DFT results

PET-OMat-S (machine-learned potential) predicts that rhombohedral vanadium aluminium carbide (V2AlC) in R3m has a volume per atom of 12.0 A^3/atom.
rev-vdW-DF2 gives ZrTaSnS6 in Cm (+1% biaxial strain in the (001) plane, other dimensions held) a near-Fermi-level density of states (DOS, window half-width ≈ 0.2 eV) of 0.272 states/eV per atom, a total energy per atom referenced to zero strain of 1.150 meV atom⁻¹ and an average in-plane stress (σxx + σyy)/2 (tensile > 0) of 0.925 GPa.
LDA predicts that monoclinic Ag4Fe2Sn2Se7S in Pm (pressurized to 4 GPa) has a near-Fermi-level density of states (DOS, window half-width ≈ 0.4 eV) of 0.428 states/eV per atom and a maximum spin magnetic moment on a single atom of 2.934 μB.
PBE0 gives monoclinic Lu2OS2 in P21/c a calculated minimum direct energy gap of 4.652 eV.
PBEsol+DMFT gives cubic tetracobalt nitride (Co4N) in Pm-3m ((001) biaxial strain, ε∥ = +2.25%, ε⊥ = 0) a largest persistent d-electron local moment in the paramagnet of 1.779 μB and an instantaneous d-shell moment (maximum over sites) of 1.939 μB.
HSE06 predicts that PdCu in R-3m (at 9 GPa) has a calculated energy band gap of 0.00 eV. Measurements on PdCu (Pm-3m) at ambient pressure find a band gap of 0 eV (metallic, no gap).
GGA-PBEsol gives Sb2InSn in P4/mmm a bulk modulus of 59 GPa.
r²SCAN predicts that cubic lutetium disilicate (Lu2Si2O7) in Fd-3m (constrained to the Sc2Si2O7 lattice) has a hole effective mass mh* harmonically averaged over directions of 1.324 m0.